First-principles data

[PBEsol] LaScO3 (R-3c): computed lowest direct bandgap = 4.052 eV [experiment: LaScO3 (Pnma): band gap = 6.0 eV (onset of optical conductivity)]